DFT results

Q: What does HSE06+D3 give for C2H6Zn (P21/c) (under 8 GPa)?
A: The computed smallest direct gap is 5.658 eV.

Q: What does r2SCANh give for Ag2S4SiZn (Pc) (under 1.5 GPa)?
A: The computed smallest direct gap is 3.085 eV.
As measured, Ag2S4SiZn (Pc) at ambient pressure has an optical gap of 3.28 eV (at an unstated temperature, by diffuse reflectance spectroscopy).